Computed values

Crystal & Space group & Case & Functional & Remark & Result & measured \\
\hline
Tm$_2$CdS$_4$ & Fd-3m & - & HSEsol & 4f levels left out & calculated band gap 2.0 eV & optical gap = 2.4 eV (spinel, approximate, optical absorption) \\
cubic scandia & Ia-3 & - & r²SCAN & - & volume 12 Å³ per atom & volume = 11.96 Å³/atom (diffraction) \\
Li$_2$MoO$_3$(TeO$_3$) & P2$_1$/c & - & r²SCAN & - & calculated least direct gap 3.43 eV & - \\
β-germanium(IV) sulfide & P2$_1$/c & - & B3LYP & it relaxed far from the starting structure & volume 52 Å³ per atom & volume = 25.78 Å³/atom (diffraction) \\
tungsten violet oxide (W$_{18}$O$_{49}$) & P2/m & - & BEEF-vdW & - & spin moment of W 0.00 μB & - \\
orthorhombic holmium orthoferrite & - & - & HSE06+D3 & - & volume 11 Å³ per atom & volume = 11.22 Å³/atom (diffraction) \\
trirutile nickel tantalate & - & - & BEEF-vdW & - & formation energy -2.4 eV per atom & - \\
Tl$_2$TeBr$_6$ & P4/mnc & - & r²SCAN-L & - & formation energy -0.7 eV per atom & - \\
zinc-blende silver(I) iodide & - & - & PBE0 & - & calculated least direct gap 3.17 eV & band gap = 2.8 eV (zincblende) \\
lawrencite (iron(II) chloride) & R-3m & - & r²SCAN0 & in its own antiferromagnetic order & magnetic moment 0.0 μB per atom & saturation moment per atom = 1.467 μB (single crystal, in a saturating field, 4.2 K, saturation magnetisation above the metamagnetic transition) \\
BaGa$_2$Si$_2$O$_8$ & C2/c & - & revPBE & - & volume 16 Å³ per atom & volume = 14.66 Å³/atom (diffraction) \\
B1 calcium telluride & - & - & GGA-PBE & - & lattice constant a 6.399 Å & a = 6.34 Å (rock-salt, 298 K) \\
KEuPSe$_4$ & P2$_1$/m & - & optB88-vdW & - & magnetic moment 1.0 μB per atom & - \\
α-tin & Fd-3m & - & HSEsol & - & calculated band gap 0.0 eV & band gap = 0.0 eV (α, 300 K) \\
MnSiO3 & P21/c & - & optB88-vdW & - & calculated band gap 1.9 eV & - \\
β-ruthenium tetraphosphide & P-1 & single point on the r2SCAN geometry & B3LYP & - & calculated least direct gap 2.56 eV & band gap = 0.64 eV (h, triclinic, powder, 400 to 550 K, thermal gap, twice the resistivity activation energy, resistivity vs temperature) \\
pyrophanite (MnTiO3) & R-3 & on the r2SCAN+U structure & RPA & - & cohesive energy 5.66 eV per atom & - \\
cubic perovskite calcium zirconium oxide & - & - & r²SCAN+D3 & - & calculated band gap 3.9 eV & - \\
strontium thiogallate (SrGa$_2$S$_4$) & Fddd & - & DFT-LDA & - & formation energy -1.2 eV per atom & - \\
hafnium indium carbide MAX phase & - & - & B3LYP & - & Debye temperature 368 K & Debye temperature = 330 K (211 MAX phase, calorimetric) \\
Heusler Mn$_2$VGa & Fm-3m & - & BLYP & - & magnetic moment 0.5 μB per atom & saturation moment per atom = 0.415 μB (L2_1) \\
zinc-blende gallium(III) phosphide & F-43m & single point on the r2SCAN geometry & r²SCAN with independent particles and HSE06's gap & - & electronic permittivity 8.84 & electronic permittivity = 9.1 (optical dielectric constant) \\
Nb3Ir & Pm-3n & - & RPBE & - & lattice constant a 5.189 Å & a = 5.133 Å (A15) \\
hexagonal niobium diboride & - & - & r²SCAN & - & lattice constant c 3.318 Å & a = 3.089, c = 3.303 Å (AlB2 type (C32), ideal composition, X-ray diffraction) \\
SrBi$_2$O$_6$ & P-31m & - & vdW-DF2 & - & volume 17 Å³ per atom & volume = 15.77 Å³/atom (diffraction) \\
rock-salt LiCl & Fm-3m & - & rVV10 & - & formation energy -2.0 eV per atom & formation enthalpy = -408 kJ/mol (298 K) \\
permingeatite (Cu$_3$SbSe$_4$) & - & - & r²SCAN-L & - & volume 23 Å³ per atom & volume = 22.59 Å³/atom (diffraction) \\
YNiAl2 & Cmcm & - & DFT-LDA & - & volume 17 Å³ per atom & - \\
Magnéli phase tetravanadium heptoxide & - & - & r²SCAN+D4 & - & magnetic moment 0.5 μB per atom & - \\
CsGeB$_3$O$_7$ & Pna2$_1$ & - & vdW-DF3-opt2 & - & lattice constant a 9.564 Å; lattice constant b 9.690 Å; lattice constant c 7.027 Å & a = 9.542, b = 9.823, c = 7.009 Å (293 K, diffraction, on the paper's own axes) \\
rock-salt thorium monosulfide & - & - & vdW-DF-cx & - & formation energy -2.0 eV per atom & formation enthalpy = -94.5 kcal/mol, or -2.05 eV/atom (single crystal, 298 K) \\
HgCl & I4/mmm & - & MACE-MPA-0 (a learned potential that was trained on PBE), at its own relaxed structure and not DFT's & - & volume 31 Å³ per atom & volume = 27.35 Å³/atom (diffraction) \\